Li9BiSb2 (space group Immm)
functional: GW (G0W0 from r2SCAN)
remark: doubtful: the k-mesh, or the interpolation on it, may be too coarse
theoretical band gap: 1.10 eV

AlMnNi2C (space group P4/mmm)
functional: PBEsol+DMFT
theoretical band gap: 0.00 eV

Ge7Si5 (space group Pm)
functional: HSE06
theoretical band gap: 1.00 eV

Pd4Ag2Au (space group Immm)
functional: LDA
theoretical band gap: 0.00 eV

Ag3BiO4 (space group P1)
functional: mBEEF
theoretical band gap: 0.00 eV

4H-ZnS, sheared by +1.8% between the [0001] and [1-100] axes
functional: PBE0
theoretical band gap: 3.92 eV
experimental value: unstrained ZnS (4H, P63mc): band gap = 3.85 eV

B8 AlAs, [0001] axis strained uniaxially by -1%
functional: PBEsol
theoretical band gap: 0.00 eV
experimental value: unstrained AlAs (F-43m): band gap = 2.16 eV (approximate)

ramsdellite-type TiO2, [010] axis strained uniaxially by +1.5%
functional: HSE06
theoretical band gap: 4.08 eV
experimental value: unstrained TiO2 (anatase, I41/amd): band gap = 3.2 eV (bulk value)

RhPt5 (space group Cmmm)
functional: BLYP
theoretical band gap: 0.00 eV

ordered In0.625Ga0.375As (space group Pmm2)
functional: HSE06
theoretical band gap: 0.52 eV

C20H17N3O3 (space group P1)
functional: HSE06+D3(BJ)
theoretical band gap: 4.10 eV

VCrMnGe (space group F-43m), uniaxial ε_[110] = -3.6%, ε_⊥ = 0
functional: PBEsol
remark: doubtful
theoretical band gap: 0.00 eV

Ca2OSe (space group P4/nmm)
functional: HSE03
theoretical band gap: 3.32 eV

Ge2PbSe2Te2 (space group C2/m)
functional: mBEEF
theoretical band gap: 0.00 eV

CaNi2Ga (space group P63/mmc), fixed LaNi2Ga cell
functional: HSE06
theoretical band gap: 0.00 eV

Sn3HfS3Se5 (space group P3m1)
functional: vdW-DF2
theoretical band gap: 0.73 eV

SrHOF (space group P63mc)
functional: MVS
theoretical band gap: 5.67 eV

In4Hf2GeO12 (space group P1)
functional: HSE06
theoretical band gap: 3.95 eV

Cd3Be2STe4 (space group Cm)
functional: PBEsol
theoretical band gap: 1.16 eV

Pt6GaGe (space group I-42m)
functional: HSE06
theoretical band gap: 0.00 eV

FeGe2 (space group I4/mcm), [001] axis strained uniaxially by +1.5%
functional: r2SCAN
theoretical band gap: 0.00 eV
experimental value: unstrained FeGe2 (I4/mcm): band gap = 0 eV (metallic, no gap)

Ca4TiN4 (space group P-1)
functional: LAK
theoretical band gap: 1.95 eV

SiC2N4 (space group Pn-3m), +1% biaxial strain in the (001) plane
functional: PBEsol
theoretical band gap: 4.22 eV

Rb2NaTa3O9 (space group P-3m1)
functional: HSE06
theoretical band gap: 3.47 eV